Relaxed structures from a DFT study of interstitial F in Dy2O3 (Ia-3)

They can include metastable forms and reference structures, such as a clean host or a free molecule. Learned potentials proposed many of the starting structures, and made any amorphous part.

A periodic cell (Dy32FO48, charge -1), relaxed in r2SCAN with forces of up to 0.10 eV/Å left:
81
Lattice="0 0 -10.5989 0 10.5989 0 10.5989 0 0" pbc="T T T"
Dy 0.102 0.099 -10.502
Dy 2.585 2.944 -10.534
O 3.944 1.394 -9.618
O 6.79 3.935 -9.563
O 1.492 6.677 -9.575
O 9.125 9.248 -9.557
F 1.442 1.439 -9.162
O 9.441 1.52 -9.214
O 0.989 3.941 -9.213
O 6.333 6.801 -9.236
O 4.251 9.118 -9.24
O 6.676 1.029 -9.111
O 3.91 4.249 -9.095
O 9.209 6.355 -9.12
O 1.393 9.439 -9.083
Dy 5.316 2.643 -8.313
Dy 10.589 7.941 -8.293
Dy 2.947 0.069 -8.02
Dy 2.291 5.315 -7.962
Dy 7.613 5.298 -7.957
Dy 8.282 10.597 -7.959
Dy 0.073 2.584 -7.658
Dy 5.28 7.965 -7.617
O 9.241 4.244 -6.821
O 3.927 6.353 -6.797
O 6.661 9.55 -6.8
O 1.395 0.986 -6.662
O 4.249 1.511 -6.695
O 6.355 3.808 -6.677
O 1.043 6.79 -6.67
O 9.542 9.093 -6.667
O 9.119 1.365 -6.355
O 1.512 3.909 -6.357
O 6.789 6.67 -6.352
O 3.786 9.239 -6.359
Dy 5.286 0.001 -5.321
Dy 2.643 2.291 -5.289
Dy 7.966 2.987 -5.326
Dy 0.001 5.283 -5.319
Dy 5.294 5.295 -5.31
Dy 2.648 7.612 -5.307
Dy 7.943 8.284 -5.306
Dy 10.592 10.592 -5.284
O 6.804 1.369 -4.273
O 3.808 3.927 -4.25
O 9.106 6.664 -4.27
O 1.486 9.207 -4.25
O 1.03 1.493 -3.927
O 9.55 3.804 -3.944
O 4.252 6.79 -3.933
O 6.336 9.105 -3.939
O 3.935 1.042 -3.814
O 6.672 4.251 -3.816
O 1.37 6.333 -3.803
O 9.215 9.529 -3.793
Dy 5.299 2.646 -2.993
Dy 0.003 7.953 -2.982
Dy 7.624 0.002 -2.653
Dy 8.287 5.3 -2.661
Dy 2.311 10.587 -2.665
Dy 2.987 5.278 -2.639
Dy 10.597 2.646 -2.323
Dy 5.301 7.942 -2.318
O 9.249 1.047 -1.477
O 1.364 4.249 -1.487
O 6.666 6.336 -1.5
O 3.937 9.541 -1.512
O 6.356 1.485 -1.397
O 4.245 3.784 -1.367
O 9.53 6.812 -1.39
O 1.048 9.125 -1.357
O 1.52 1.39 -1.164
O 9.092 3.937 -1.063
O 3.803 6.661 -1.055
O 6.814 9.215 -1.076
Dy 7.94 2.311 -0.016
Dy 5.28 5.284 -0.004
Dy 10.593 5.32 -0.014
Dy 7.952 7.622 -0.004
Dy 2.646 8.283 -0.006
Dy 5.321 10.589 -0.013

A periodic cell (Dy32FO48, charge +1), relaxed in r2SCAN with forces of up to 0.15 eV/Å left:
81
Lattice="0 0 -10.5989 0 10.5989 0 10.5989 0 0" pbc="T T T"
Dy 5.296 5.299 -10.59
Dy 10.586 5.293 -10.59
Dy 0.007 0.042 -10.526
O 3.812 1.374 -9.551
O 6.785 3.946 -9.551
O 1.49 6.661 -9.567
O 9.071 9.234 -9.597
O 9.475 1.656 -9.292
O 1.047 3.791 -9.211
O 6.349 6.794 -9.227
O 4.284 9.095 -9.244
O 1.524 9.47 -9.211
O 6.663 1.043 -9.109
O 3.922 4.257 -9.1
O 9.238 6.37 -9.096
Dy 5.305 2.654 -8.289
Dy 0.003 8.003 -8.287
Dy 3.024 0.002 -7.958
Dy 7.624 5.303 -7.95
Dy 2.298 5.302 -7.949
F 10.563 10.52 -7.875
Dy 8.285 10.59 -7.943
Dy 10.593 2.616 -7.61
Dy 5.298 7.947 -7.615
O 9.235 4.238 -6.803
O 3.923 6.344 -6.801
O 6.651 9.556 -6.782
O 1.521 1.162 -6.729
O 4.275 1.514 -6.661
O 6.349 3.806 -6.672
O 1.051 6.816 -6.69
O 9.431 8.89 -6.581
O 3.801 9.232 -6.355
O 9.068 1.371 -6.307
O 1.492 3.952 -6.328
O 6.775 6.65 -6.346
Dy 0.002 10.548 -5.395
Dy 5.293 0.016 -5.295
Dy 2.654 2.336 -5.254
Dy 7.947 2.997 -5.293
Dy 5.293 5.296 -5.311
Dy 10.583 5.317 -5.311
Dy 2.65 7.607 -5.303
Dy 7.884 8.243 -5.254
O 1.487 9.222 -4.277
O 6.789 1.382 -4.247
O 3.806 3.947 -4.241
O 9.086 6.667 -4.23
O 1.018 1.471 -3.941
O 9.55 3.815 -3.93
O 4.256 6.794 -3.93
O 6.314 9.125 -3.905
O 3.917 1.06 -3.792
O 6.66 4.259 -3.799
O 1.365 6.354 -3.81
O 9.228 9.574 -3.828
Dy 5.297 2.653 -2.983
Dy 10.584 7.962 -2.996
Dy 2.276 0.001 -2.656
Dy 7.617 0.005 -2.653
Dy 2.972 5.302 -2.651
Dy 8.289 5.298 -2.648
Dy 10.593 2.637 -2.316
Dy 5.297 7.949 -2.314
O 9.234 1.031 -1.484
O 1.368 4.249 -1.491
O 6.666 6.344 -1.497
O 3.918 9.543 -1.515
O 6.332 1.478 -1.396
O 4.257 3.804 -1.367
O 9.552 6.79 -1.371
O 1.016 9.125 -1.376
O 9.097 3.93 -1.063
O 3.811 6.65 -1.061
O 6.792 9.221 -1.061
O 1.491 1.378 -1.033
Dy 2.663 8.269 -0.051
Dy 7.914 2.346 -0.028
Dy 2.651 2.994 0
Dy 7.949 7.606 -0.009
Dy 5.301 10.595 -0.013

A periodic cell (Dy32FO48, atomic moments summing to 0.9 μB), relaxed in r2SCAN with forces of up to 0.15 eV/Å left:
81
Lattice="0 0 -10.5989 0 10.5989 0 10.5989 0 0" pbc="T T T"
Dy 5.3 5.299 -10.592
Dy 10.59 5.296 -10.588
Dy 0.002 0.044 -10.529
O 3.809 1.376 -9.555
O 6.788 3.945 -9.553
O 1.491 6.663 -9.569
O 9.075 9.233 -9.599
O 9.479 1.647 -9.289
O 1.049 3.793 -9.213
O 6.348 6.795 -9.226
O 4.289 9.096 -9.245
O 1.522 9.483 -9.214
O 6.664 1.04 -9.109
O 3.926 4.259 -9.102
O 9.238 6.367 -9.094
Dy 5.306 2.652 -8.295
Dy 0.004 8.005 -8.29
Dy 3.026 0.002 -7.961
Dy 2.297 5.305 -7.952
Dy 7.618 5.304 -7.951
F 10.563 10.507 -7.856
Dy 8.292 10.59 -7.943
Dy 10.59 2.617 -7.61
Dy 5.298 7.949 -7.612
O 9.233 4.243 -6.804
O 3.924 6.344 -6.798
O 6.651 9.556 -6.784
O 1.519 1.16 -6.731
O 4.28 1.511 -6.662
O 6.347 3.806 -6.675
O 1.052 6.817 -6.687
O 9.429 8.881 -6.584
O 3.797 9.231 -6.354
O 9.068 1.371 -6.302
O 1.492 3.955 -6.328
O 6.772 6.65 -6.347
Dy 10.591 10.543 -5.396
Dy 5.294 0.013 -5.295
Dy 2.654 2.335 -5.258
Dy 7.947 2.998 -5.294
Dy 5.295 5.296 -5.31
Dy 10.584 5.316 -5.313
Dy 2.65 7.604 -5.303
Dy 7.884 8.242 -5.253
O 1.485 9.221 -4.281
O 6.787 1.38 -4.249
O 3.807 3.946 -4.238
O 9.087 6.661 -4.23
O 1.012 1.471 -3.943
O 9.554 3.812 -3.931
O 4.256 6.794 -3.931
O 6.308 9.127 -3.903
O 3.914 1.058 -3.791
O 6.661 4.258 -3.799
O 1.368 6.352 -3.807
O 9.226 9.569 -3.824
Dy 5.299 2.649 -2.985
Dy 10.583 7.963 -2.998
Dy 2.271 0.001 -2.659
Dy 7.616 0.006 -2.652
Dy 2.978 5.302 -2.649
Dy 8.291 5.296 -2.646
Dy 10.59 2.638 -2.313
Dy 5.298 7.951 -2.309
O 9.233 1.035 -1.487
O 1.369 4.252 -1.494
O 6.666 6.343 -1.498
O 3.916 9.549 -1.517
O 6.329 1.483 -1.392
O 4.256 3.805 -1.368
O 9.555 6.791 -1.371
O 1.017 9.126 -1.382
O 9.1 3.932 -1.059
O 3.812 6.651 -1.061
O 6.793 9.223 -1.056
O 1.491 1.381 -1.037
Dy 7.921 2.34 -0.024
Dy 2.649 2.998 0
Dy 7.95 7.604 -0.006
Dy 2.66 8.275 -0.049
Dy 5.303 10.596 -0.012

A periodic cell (Dy32FO48, charge +1), relaxed in r2SCAN with forces of up to 0.28 eV/Å left:
81
Lattice="0 0 -10.5989 0 10.5989 0 10.5989 0 0" pbc="T T T"
Dy 10.595 5.321 -10.596
Dy 0.102 0.095 -10.503
Dy 2.589 2.941 -10.535
O 3.928 1.369 -9.654
O 6.807 3.93 -9.579
O 1.484 6.68 -9.594
O 9.154 9.257 -9.594
O 9.469 1.525 -9.21
O 0.972 3.919 -9.211
O 6.329 6.798 -9.237
O 4.257 9.128 -9.246
O 6.678 1.022 -9.137
O 3.902 4.231 -9.107
O 9.202 6.344 -9.12
O 1.407 9.454 -9.055
F 1.479 1.415 -8.824
Dy 5.33 2.651 -8.357
Dy 10.586 7.915 -8.318
Dy 3.061 10.582 -8.066
Dy 2.304 5.327 -7.981
Dy 7.604 5.291 -7.971
Dy 8.251 10.581 -7.999
Dy 0.001 2.665 -7.606
Dy 5.283 7.94 -7.625
O 4.277 1.485 -6.76
O 9.221 4.245 -6.806
O 3.931 6.348 -6.787
O 6.642 9.536 -6.798
O 6.318 3.798 -6.673
O 1.04 6.804 -6.678
O 9.462 9.001 -6.697
O 9.083 1.304 -6.372
O 1.543 3.954 -6.384
O 6.784 6.662 -6.373
O 3.78 9.239 -6.361
O 1.281 1.181 -6.121
Dy 2.951 2.522 -5.388
Dy 7.939 2.967 -5.321
Dy 0.009 5.302 -5.315
Dy 5.334 5.344 -5.287
Dy 2.646 7.608 -5.31
Dy 7.864 8.22 -5.294
Dy 10.37 10.353 -5.297
Dy 5.302 10.582 -5.313
O 1.087 1.527 -4.641
O 6.795 1.359 -4.254
O 9.095 6.648 -4.262
O 1.437 9.216 -4.253
O 3.885 4.014 -4.189
O 9.57 3.774 -3.954
O 4.248 6.819 -3.925
O 6.314 9.1 -3.937
O 3.919 1.124 -3.839
O 6.698 4.243 -3.815
O 1.366 6.333 -3.795
O 9.169 9.471 -3.752
Dy 5.33 2.671 -2.944
Dy 0.003 7.912 -2.941
Dy 8.279 5.306 -2.664
Dy 2.382 10.527 -2.688
Dy 2.987 5.313 -2.606
Dy 7.607 10.595 -2.634
Dy 10.524 2.733 -2.285
Dy 5.307 7.927 -2.311
O 9.262 1.053 -1.498
O 1.35 4.251 -1.486
O 6.669 6.321 -1.502
O 3.929 9.547 -1.544
O 6.369 1.485 -1.385
O 9.523 6.792 -1.377
O 1.068 9.128 -1.357
O 1.515 1.395 -1.286
O 4.224 3.787 -1.342
O 9.121 3.91 -1.081
O 6.805 9.209 -1.073
O 3.81 6.676 -1.037
Dy 7.954 2.3 -0.007
Dy 5.284 5.289 -0.004
Dy 7.949 7.616 -0.007
Dy 2.637 8.275 -0.009
Dy 5.336 10.593 -0.039

A periodic cell (Dy32FO48, charge +1), relaxed in r2SCAN with forces of up to 0.41 eV/Å left:
81
Lattice="0 0 -10.5989 0 10.5989 0 10.5989 0 0" pbc="T T T"
Dy 0.176 0.069 -10.551
Dy 5.263 5.312 -10.591
Dy 7.933 7.647 -10.587
Dy 2.668 8.25 -10.584
O 4.003 1.369 -9.621
O 6.746 3.967 -9.565
O 9.769 2.261 -9.475
O 0.091 3.423 -9.527
O 1.491 6.532 -9.542
O 9.141 9.362 -9.525
O 6.332 6.807 -9.223
O 4.268 9.101 -9.228
O 6.834 1.093 -9.132
F 1.494 1.459 -9.098
O 3.798 4.197 -9.097
O 9.207 6.398 -9.119
O 1.409 9.408 -9.083
Dy 5.331 2.641 -8.307
Dy 10.598 7.937 -8.265
Dy 2.968 0.053 -8.003
Dy 7.63 5.296 -7.947
Dy 2.4 5.396 -7.856
Dy 8.214 10.511 -7.864
Dy 5.291 7.957 -7.603
Dy 0.082 2.564 -7.449
O 9.253 4.251 -6.77
O 3.942 6.362 -6.78
O 6.669 9.533 -6.791
O 4.273 1.495 -6.694
O 6.36 3.812 -6.68
O 1.419 0.942 -6.612
O 1.075 6.814 -6.64
O 9.533 9.063 -6.641
O 9.123 1.341 -6.419
O 1.545 3.917 -6.44
O 6.797 6.662 -6.342
O 3.806 9.229 -6.342
Dy 2.678 2.273 -5.276
Dy 7.955 2.991 -5.315
Dy 0.003 5.306 -5.287
Dy 5.311 5.287 -5.289
Dy 2.664 7.637 -5.26
Dy 7.947 8.255 -5.267
Dy 5.289 10.59 -5.296
Dy 0.01 10.555 -5.244
O 6.822 1.358 -4.276
O 3.802 3.925 -4.251
O 9.137 6.673 -4.268
O 1.49 9.204 -4.217
O 9.565 3.8 -3.955
O 1.031 1.496 -3.919
O 4.26 6.782 -3.922
O 6.345 9.098 -3.929
O 3.94 1.033 -3.817
O 6.671 4.24 -3.826
O 1.376 6.335 -3.77
O 9.226 9.52 -3.77
Dy 5.301 2.638 -3.012
Dy 0.009 7.952 -2.962
Dy 8.245 5.329 -2.702
Dy 2.342 10.579 -2.663
Dy 2.983 5.272 -2.631
Dy 7.639 10.594 -2.645
Dy 10.596 2.656 -2.308
Dy 5.301 7.94 -2.315
O 6.654 6.343 -1.471
O 3.942 9.53 -1.475
O 9.249 1.054 -1.428
O 6.332 1.477 -1.418
O 4.26 3.754 -1.358
O 1.38 4.241 -1.422
O 9.508 6.827 -1.381
O 1.052 9.133 -1.32
O 1.551 1.367 -1.171
O 9.027 3.985 -1.171
O 3.794 6.652 -1.055
O 6.826 9.215 -1.076
Dy 7.856 2.429 -0.13
Dy 10.502 5.363 -0.088
Dy 2.677 2.862 -0.019
Dy 5.359 10.562 -0.007

A periodic cell (Dy64FO96, charge -1), relaxed in r2SCAN:
161
Lattice="-10.5989 -10.5989 0 -10.5989 0 -10.5989 0 -10.5989 -10.5989" pbc="T T T"
Dy -21.102 -21.103 -21.103
O -12.071 -11.953 -20.146
F -19.761 -19.762 -19.762
O -14.853 -14.397 -19.828
O -17.283 -16.945 -19.686
Dy -13.594 -15.897 -18.551
Dy -12.919 -10.594 -18.551
Dy -10.531 -8.009 -18.251
Dy -15.901 -13.249 -18.206
O -17.268 -14.844 -17.387
O -14.533 -11.65 -17.394
O -16.945 -19.685 -17.284
O -14.844 -17.387 -17.268
O -11.654 -12.104 -17.261
O -9.202 -9.607 -17.244
O -19.685 -17.284 -16.946
O -14.403 -14.526 -16.944
O -12.078 -9.234 -16.942
Dy -13.249 -18.205 -15.901
Dy -15.901 -15.902 -15.902
Dy -18.551 -13.594 -15.897
Dy -13.254 -12.91 -15.895
Dy -10.608 -10.605 -15.872
Dy -7.954 -8.306 -15.878
Dy -10.598 -5.314 -15.912
O -14.396 -19.828 -14.853
O -12.092 -14.531 -14.865
O -14.398 -9.225 -14.863
O -17.387 -17.268 -14.844
O -9.103 -11.983 -14.833
O -11.649 -17.394 -14.534
O -16.943 -14.403 -14.526
O -14.864 -12.093 -14.532
O -9.557 -9.109 -14.485
O -11.641 -6.797 -14.527
O -14.526 -16.944 -14.404
O -19.827 -14.853 -14.397
O -9.224 -14.863 -14.398
O -11.982 -11.666 -14.383
O -6.668 -9.56 -14.398
Dy -15.896 -18.551 -13.595
Dy -10.601 -13.256 -13.589
Dy -12.91 -15.894 -13.255
Dy -13.588 -10.601 -13.256
Dy -12.908 -5.295 -13.252
Dy -18.205 -15.901 -13.249
Dy -8.292 -10.603 -13.242
Dy -2.977 -10.597 -13.237
Dy -10.594 -18.55 -12.919
Dy -15.894 -13.254 -12.91
Dy -5.295 -13.252 -12.908
Dy -10.598 -7.948 -12.9
O -11.953 -20.145 -12.071
O -9.233 -16.942 -12.078
O -14.531 -14.864 -12.093
O -17.26 -11.654 -12.104
O -6.67 -11.649 -12.098
O -11.967 -9.555 -12.098
O -9.225 -6.345 -12.094
O -11.666 -14.383 -11.982
O -20.145 -12.071 -11.953
O -9.555 -12.098 -11.968
O -14.832 -9.103 -11.983
O -4.261 -9.11 -11.979
O -6.34 -6.801 -11.969
O -11.641 -3.804 -11.969
O -12.104 -17.261 -11.655
O -14.383 -11.982 -11.667
O -17.394 -14.534 -11.65
O -6.797 -14.527 -11.642
O -3.804 -11.969 -11.641
O -9.101 -9.229 -11.631
O -12.098 -6.67 -11.649
Dy -10.605 -15.872 -10.609
Dy -13.255 -13.589 -10.601
Dy -18.55 -12.919 -10.594
Dy -7.948 -12.9 -10.598
Dy -15.871 -10.609 -10.605
Dy -10.601 -10.601 -10.602
Dy -5.305 -10.597 -10.602
Dy -13.241 -8.292 -10.603
Dy -2.665 -8.282 -10.605
Dy -7.95 -7.606 -10.6
Dy -10.602 -5.305 -10.597
Dy -5.304 -5.296 -10.594
Dy -13.237 -2.977 -10.597
Dy -8.009 -18.252 -10.532
O -9.109 -14.485 -9.557
O -12.097 -11.967 -9.556
O -17.243 -9.202 -9.607
O -6.804 -9.225 -9.556
O -14.397 -6.668 -9.561
O -3.814 -6.665 -9.552
O -9.101 -3.963 -9.565
O -9.606 -17.243 -9.203
O -14.862 -14.398 -9.225
O -16.941 -12.078 -9.234
O -6.345 -12.094 -9.226
O -11.631 -9.102 -9.229
O -1.17 -9.076 -9.205
O -9.555 -6.805 -9.225
O -11.982 -14.832 -9.103
O -9.229 -11.631 -9.102
O -14.484 -9.557 -9.109
O -3.963 -9.565 -9.101
O -6.675 -6.348 -9.1
O -11.978 -4.262 -9.111
O -9.205 -1.171 -9.076
Dy -10.602 -13.242 -8.293
Dy -15.878 -7.954 -8.306
Dy -5.3 -7.95 -8.29
Dy -10.604 -2.665 -8.282
Dy -8.305 -15.879 -7.954
Dy -7.605 -10.599 -7.95
Dy -18.251 -10.531 -8.009
Dy -8.289 -5.3 -7.951
Dy -12.899 -10.598 -7.948
Dy -2.982 -5.306 -7.947
Dy -10.599 -7.95 -7.606
Dy -5.318 -2.634 -7.61
O -14.526 -11.641 -6.797
O -9.225 -9.556 -6.805
O -1.357 -6.357 -6.809
O -11.968 -6.34 -6.801
O -6.67 -4.255 -6.796
O -9.56 -14.397 -6.668
O -11.648 -12.098 -6.67
O -6.348 -9.1 -6.675
O -4.254 -6.796 -6.672
O -9.551 -3.814 -6.665
O -6.808 -1.358 -6.357
O -6.801 -11.969 -6.34
O -12.094 -9.226 -6.345
O -9.1 -6.675 -6.348
O -3.803 -3.926 -6.348
Dy -13.251 -12.908 -5.296
Dy -15.911 -10.598 -5.314
Dy -10.597 -10.602 -5.306
Dy -5.295 -10.593 -5.305
Dy -7.95 -8.29 -5.3
Dy -2.633 -7.609 -5.318
Dy -10.593 -5.304 -5.296
Dy -5.295 -5.296 -5.297
Dy -7.946 -2.983 -5.305
O -9.11 -11.978 -4.262
O -6.795 -6.671 -4.255
O -1.491 -3.928 -4.255
O -9.564 -9.101 -3.964
O -6.346 -3.804 -3.926
O -4.255 -1.491 -3.928
O -11.968 -11.641 -3.804
O -6.665 -9.551 -3.815
O -3.925 -6.347 -3.804
Dy -10.597 -13.237 -2.977
Dy -5.305 -7.946 -2.983
Dy -8.282 -10.604 -2.665
Dy -7.609 -5.318 -2.634
O -3.927 -4.255 -1.492
O -6.356 -6.809 -1.358
O -9.076 -9.205 -1.171
Dy -5.314 -5.313 0.001

A periodic cell (Dy64FO96, charge +1), relaxed in r2SCAN with forces of up to 0.22 eV/Å left:
161
Lattice="-10.5989 -10.5989 0 -10.5989 0 -10.5989 0 -10.5989 -10.5989" pbc="T T T"
O -12.058 -11.813 -20.132
O -14.859 -14.396 -19.829
F -19.712 -19.698 -19.685
O -17.409 -16.994 -19.713
Dy -13.588 -15.893 -18.556
Dy -12.987 -10.664 -18.473
Dy -15.891 -13.249 -18.208
Dy -10.52 -8.029 -18.029
O -17.261 -14.831 -17.392
O -14.531 -11.653 -17.405
O -16.938 -19.697 -17.283
O -14.854 -17.382 -17.287
O -11.667 -12.109 -17.245
O -9.186 -9.649 -17.189
O -19.66 -17.283 -17.032
O -12.076 -9.246 -17.01
O -14.41 -14.529 -16.942
Dy -13.246 -18.222 -15.929
Dy -15.891 -15.916 -15.895
Dy -18.544 -13.561 -15.857
Dy -13.247 -12.934 -15.875
Dy -7.921 -8.337 -15.855
Dy -10.601 -5.278 -15.863
Dy -10.584 -10.652 -15.828
O -14.394 -19.831 -14.858
O -17.407 -17.266 -14.857
O -12.074 -14.525 -14.888
O -14.373 -9.237 -14.874
O -9.097 -11.996 -14.819
O -11.652 -17.397 -14.577
O -16.937 -14.407 -14.534
O -14.856 -12.098 -14.539
O -9.557 -9.117 -14.471
O -11.616 -6.798 -14.511
O -14.545 -16.956 -14.434
O -9.223 -14.886 -14.397
O -19.82 -14.834 -14.375
O -11.974 -11.686 -14.369
O -6.672 -9.573 -14.401
Dy -15.909 -18.556 -13.613
Dy -10.582 -13.271 -13.591
Dy -12.959 -15.87 -13.326
Dy -18.205 -15.902 -13.237
Dy -13.573 -10.604 -13.246
Dy -8.282 -10.617 -13.217
Dy -2.967 -10.601 -13.249
Dy -12.894 -5.299 -13.225
Dy -10.61 -18.537 -12.943
Dy -5.289 -13.259 -12.902
Dy -15.902 -13.247 -12.919
Dy -10.586 -7.955 -12.877
O -14.548 -14.853 -12.105
O -6.664 -11.667 -12.064
O -17.258 -11.647 -12.104
O -11.955 -9.567 -12.083
O -9.214 -6.349 -12.078
O -11.957 -20.131 -12.042
O -9.228 -16.953 -12.032
O -11.69 -14.389 -11.999
O -9.538 -12.136 -11.953
O -14.818 -9.11 -11.983
O -4.295 -9.12 -12.008
O -6.328 -6.797 -11.971
O -11.641 -3.784 -11.953
O -20.153 -12.029 -11.937
O -12.175 -17.22 -11.796
O -17.403 -14.524 -11.654
O -14.378 -11.986 -11.676
O -6.792 -14.55 -11.644
O -3.788 -11.969 -11.647
O -9.084 -9.247 -11.611
O -12.089 -6.666 -11.627
Dy -10.706 -15.842 -10.705
Dy -2.752 -8.167 -10.741
Dy -7.932 -18.326 -10.628
Dy -13.278 -13.582 -10.598
Dy -18.534 -12.914 -10.591
Dy -7.941 -12.945 -10.592
Dy -15.848 -10.624 -10.601
Dy -10.593 -10.621 -10.59
Dy -5.282 -10.617 -10.603
Dy -21.026 -10.509 -10.565
Dy -13.234 -8.298 -10.595
Dy -7.931 -7.613 -10.591
Dy -10.585 -5.295 -10.584
Dy -5.319 -5.271 -10.588
Dy -13.229 -2.954 -10.591
O -12.089 -11.985 -9.551
O -17.225 -9.223 -9.639
O -6.747 -9.237 -9.551
O -14.428 -6.669 -9.557
O -3.823 -6.633 -9.569
O -9.093 -3.946 -9.556
O -11.459 -18.964 -9.459
O -10.551 -17.778 -9.526
O -9.114 -14.655 -9.544
O -14.855 -14.394 -9.22
O -16.936 -12.087 -9.23
O -6.331 -12.11 -9.225
O -11.618 -9.117 -9.231
O -9.544 -6.8 -9.229
O -11.982 -14.841 -9.121
O -9.211 -11.704 -9.096
O -14.478 -9.556 -9.096
O -3.808 -9.504 -9.147
O -6.664 -6.356 -9.091
O -11.976 -4.206 -9.104
O -9.197 -1.138 -9.089
Dy -10.611 -13.266 -8.283
Dy -15.884 -7.972 -8.311
Dy -5.276 -7.938 -8.295
Dy -10.579 -2.645 -8.275
Dy -7.595 -10.607 -7.955
Dy -18.229 -10.543 -7.999
Dy -8.278 -5.3 -7.95
Dy -8.205 -15.806 -7.861
Dy -12.891 -10.609 -7.949
Dy -2.964 -5.307 -7.944
Dy -10.586 -7.955 -7.618
Dy -5.304 -2.639 -7.604
O -14.513 -11.65 -6.791
O -9.21 -9.564 -6.818
O -11.967 -6.347 -6.831
O -6.659 -4.259 -6.789
O -11.632 -12.116 -6.671
O -6.32 -9.11 -6.686
O -4.23 -6.8 -6.672
O -1.342 -6.344 -6.741
O -9.54 -3.797 -6.671
O -9.529 -14.39 -6.644
O -12.082 -9.236 -6.354
O -9.09 -6.674 -6.356
O -6.784 -11.969 -6.34
O -3.784 -3.935 -6.343
O -6.799 -1.369 -6.349
Dy -13.243 -12.911 -5.298
Dy -15.893 -10.618 -5.315
Dy -10.59 -10.594 -5.313
Dy -5.304 -10.588 -5.286
Dy -7.937 -8.283 -5.32
Dy -2.641 -7.592 -5.286
Dy -10.589 -5.311 -5.322
Dy -5.291 -5.298 -5.3
Dy -7.931 -2.993 -5.303
O -9.104 -11.971 -4.249
O -6.78 -6.679 -4.249
O -1.476 -3.924 -4.237
O -9.551 -9.088 -3.974
O -6.336 -3.816 -3.916
O -4.245 -1.502 -3.919
O -11.957 -11.637 -3.804
O -6.648 -9.548 -3.822
O -3.903 -6.347 -3.801
Dy -10.599 -13.224 -2.962
Dy -5.278 -7.954 -2.99
Dy -8.259 -10.599 -2.69
Dy -7.611 -5.323 -2.643
O -3.916 -4.257 -1.464
O -6.346 -6.841 -1.362
O -9.06 -9.211 -1.195
Dy -5.31 -5.311 -0.006

A periodic cell (Dy32FO48, charge +1), relaxed in HSE06 with forces of up to 0.24 eV/Å left:
81
Lattice="0 0 -10.5989 0 10.5989 0 10.5989 0 0" pbc="T T T"
Dy 5.26 5.316 -10.588
Dy 7.935 7.653 -10.585
Dy 2.662 8.25 -10.581
Dy 0.166 0.073 -10.547
O 4.002 1.366 -9.62
O 6.747 3.971 -9.565
O 9.772 2.248 -9.48
O 0.076 3.404 -9.538
O 1.488 6.524 -9.549
O 9.139 9.367 -9.532
O 6.335 6.809 -9.221
O 4.272 9.092 -9.227
O 6.833 1.097 -9.138
F 1.494 1.468 -9.088
O 3.794 4.195 -9.098
O 9.211 6.399 -9.116
O 1.406 9.409 -9.073
Dy 5.331 2.642 -8.307
Dy 10.598 7.937 -8.26
Dy 2.978 0.043 -7.995
Dy 7.637 5.294 -7.95
Dy 2.393 5.389 -7.865
Dy 8.222 10.525 -7.875
Dy 5.296 7.955 -7.602
Dy 0.087 2.561 -7.437
O 9.264 4.247 -6.778
O 3.942 6.358 -6.788
O 6.671 9.54 -6.801
O 4.28 1.497 -6.689
O 6.361 3.809 -6.681
O 1.422 0.935 -6.604
O 1.075 6.813 -6.64
O 9.535 9.068 -6.643
O 9.123 1.345 -6.419
O 1.546 3.911 -6.441
O 6.805 6.659 -6.342
O 3.808 9.23 -6.34
Dy 2.681 2.273 -5.273
Dy 7.956 2.991 -5.316
Dy 0.011 5.304 -5.286
Dy 5.31 5.287 -5.293
Dy 2.666 7.636 -5.261
Dy 7.948 8.259 -5.271
Dy 5.295 10.59 -5.295
Dy 0.006 10.553 -5.24
O 6.83 1.358 -4.277
O 3.796 3.927 -4.254
O 9.139 6.674 -4.274
O 1.495 9.204 -4.215
O 9.567 3.797 -3.958
O 1.028 1.504 -3.92
O 4.263 6.782 -3.924
O 6.344 9.094 -3.93
O 3.945 1.031 -3.813
O 6.667 4.24 -3.826
O 1.376 6.331 -3.767
O 9.227 9.519 -3.766
Dy 5.3 2.639 -3.009
Dy 0.011 7.953 -2.961
Dy 8.24 5.338 -2.707
Dy 2.344 10.578 -2.66
Dy 2.985 5.271 -2.63
Dy 7.64 10.594 -2.643
Dy 10.592 2.658 -2.305
Dy 5.299 7.941 -2.313
O 6.651 6.344 -1.471
O 3.939 9.529 -1.473
O 9.246 1.05 -1.425
O 6.327 1.475 -1.418
O 4.261 3.756 -1.355
O 1.377 4.248 -1.415
O 9.503 6.834 -1.381
O 1.046 9.129 -1.317
O 1.55 1.37 -1.173
O 9.02 3.989 -1.179
O 3.786 6.653 -1.053
O 6.828 9.216 -1.076
Dy 7.85 2.429 -0.133
Dy 10.497 5.364 -0.091
Dy 2.67 2.871 -0.015
Dy 5.359 10.559 -0.004
